Formula; Space group; System; Theory; Calculated band gap [eV]; expt.
intermetallic TaNi₃; -; (0001) thin film, film thickness ~13 Å; DFT-HSE06; 0.00; -
intermetallic Au₂Ag₃Zn₆; -; (001) thin film, thickness t ≈ 10 Å (ordered-cell indices), Hg substitution at the outermost Au sites; DFT-r2SCAN; 0.00; -
Cd1 In4 S1 Sb4 (11-20) surface; R3m, #160; slab thickness = 6.8 Å; HSEsol; 0.91; -
Hg4 Mg2 Mn1 Te8 Zn1; I-42m, #121; -; DFT-HSE06; 1.08; -
ordered Cs₀.₅Rb₀.₅LaO₂; P-6m2, #187; -; r²SCAN+D4; 3.54; -
TlI-type TlBr; -; two-dimensional crystal, 2-layer slab; r²SCAN+rVV10; 2.91; bulk TlBr (cubic, Pm-3m): band gap = 2.68 eV (298 K)
intermetallic Ti₂MoFe; P4/mmm, #123; -; DFT-r2SCAN; 0.00; -
intermetallic LiZrRhSn (110) surface; F-43m, #216; slab thickness = 6.8 Å; N12; 0.00; -
TlHgCl₃ (thallium mercury chloride); Pnma, #62; (100) facet, slab thickness = 9.1 Å; DFT-HSE06; 3.82; bulk TlHgCl3 (Pnma): band gap = 2.74 eV (single crystal, 292 K, optical absorption edge)
At1 P1 Zn2 (110) surface; I-42d, #122; slab thickness = 4.2 Å; DFT-HSE06; 3.11; -
intermetallic Sc₃PtNi₂ (110) surface; P4/mmm, #123; slab thickness = 9.0 Å; BEEF-vdW; 0.00; -
intermetallic BaAu₃Tl₃; Pmmn, #59; -; r²SCAN+D3(BJ)-ATM; 0.00; -